Simulation summary

At the DFT-PBEsol level, zinc-blende ZnS (space group F-43m) (at 12 GPa) shows a volume per atom of 17 Å3/atom. In the lab, ZnS (F-43m) at ambient pressure shows a volume of 20.51 Å³/atom (diffraction).
According to PBE+D3, Ba3CdO4 (space group Pm-3m) has a bulk modulus B$_{0}$ of 72 GPa.
At the PET-OMAD-S (machine-learned potential) level, TiB (space group Pnma, No. 62) shows a volume per atom of 10 Å3/atom. Experimentally, it has a volume of 10.67 Å³/atom (diffraction).
According to DFT (LDA), HfPtSi (space group Pnma, No. 62) has an E$_{form}$ of -1.2 eV/atom.
According to DFT-PBE, Mo$_{2}$ZrTiN$_{4}$ (space group P4mm, No. 99) has a density of electronic states g(E) within roughly 0.2 eV on either side of the Fermi level of 0.634 states/eV per atom.
According to DFT-PBEsol, L12 ZnPt$_{3}$ has a D$_{calc}$ of 18.58 g/cc, an average distance from each atom to its closest neighbor of 2.740 Å, a lattice parameter a of 3.874 Å and an average distance from the Zn site to its 12 nearest neighbors of 2.740 Å. Experiment gives ZnPt3 (Pm-3m) a = 3.893 Å (L1_2, below about 800 C).
According to PET-OMAD-S (machine-learned potential), SrZn$_{2}$N$_{2}$ (space group P$\bar{3}$m1, No. 164) has a volume per atom of 13 Å3/atom.
At the DFT (LDA) level, α-CsHF2 (space group I4/mcm) shows an electron band mass of 0.48 m_0.
At the DFT-PBEsol level, ordered AlSb$_{0.25}$As$_{0.75}$ (space group P$\bar{4}$3m, No. 215) shows an electron band mass of 0.15 m_0.
According to HSE06@PBE, BN (space group Fmm2) (at 2 GPa) has a computed E$_{g}$ (direct) of 5.913 eV. Measurements on BN (hexagonal (h-BN), P63/mmc) find a smallest direct gap of 6.45 eV (film, doped, 300 K, photocurrent excitation spectroscopy).
According to vdW-DF-cx, YScIn2N4 (space group R3m) has an E$_{form}$ of -1.1 eV/atom.
At the DFT-PBEsol level, anti-NiAs-type NbN (remark: without LO-TO splitting) shows a top zone-centre optical mode of 662 cm⁻¹.
At the DFT-PBEsol level, Ga$_{3}$P$_{2}$Sb (space group Imm2, No. 44) (lattice fixed to that of In$_{3}$P$_{2}$Sb) shows an average distance from each atom to its closest neighbor of 2.569 Å and an average distance from the Ga site to its 4 nearest neighbors of 2.639 Å.
According to PBE0, Ga$_{2}$PN (space group P$\bar{4}$m2, No. 115) has a computed energy gap of 1.0 eV.
According to DFT (LDA), Ba-I has a density of electronic states g(E) within roughly 0.2 eV on either side of the Fermi level of 0.971 states/eV per atom, an average Fermi velocity of 4.602 10⁵ m/s, a Drude plasma energy ħω_p averaged over directions of 3.536 eV and a ρ × λ (directional average) of 20.42 10⁻¹⁶ Ω m².
At the DFT-PBEsol level, HfTiCN (space group P3m1, No. 156) (lattice fixed to that of HfMoCN) shows a resistivity–mean free path product in the basal plane of 11.51 10⁻¹⁶ Ω m² and a c-axis resistivity scaling figure of merit (ρ$_{0λ}$) of 8.054 10⁻¹⁶ Ω m².